First-principles data

* Sn3GeO5 in P21: r2SCANh volume 16.4 Å³/atom
* Pd2BiTe in P-6m2: r²SCAN volume 22.2 Å³/atom
* tetragonal AgHg₂AlSe₄ in I4̄2m: HSE volume 27.1 Å³/atom
* orthorhombic ScSe₃ in Cmcm: optB86b-vdW volume 21.1 Å³/atom
* Fe11Co5 in P4/mmm: r²SCAN volume 11.4 Å³/atom
* Cu2S3 in Fdd2: r2SCAN+rVV10 volume 18.2 Å³/atom
* monoclinic NaYMgWO₆ in P2₁: r²SCAN volume 11.4 Å³/atom
* tetragonal Sc₄Co₃Ru in P4/mmm: r²SCAN volume 15.7 Å³/atom
* orthorhombic PrMg₂Rh in Cmcm: r²SCAN volume 22.6 Å³/atom
* 4H-SrMnO₃ in P6₃/mmc: r2SCAN+U volume 11.7 Å³/atom; vs expt.: volume 11.64 Å³/atom (diffraction)
* hexagonal SrRh₆Si₄ in P6̄m2: r²SCAN volume 14.7 Å³/atom
* tetragonal ordered YSe₀.₈S₀.₂ in I4/mmm: r2SCAN+rVV10 volume 23.1 Å³/atom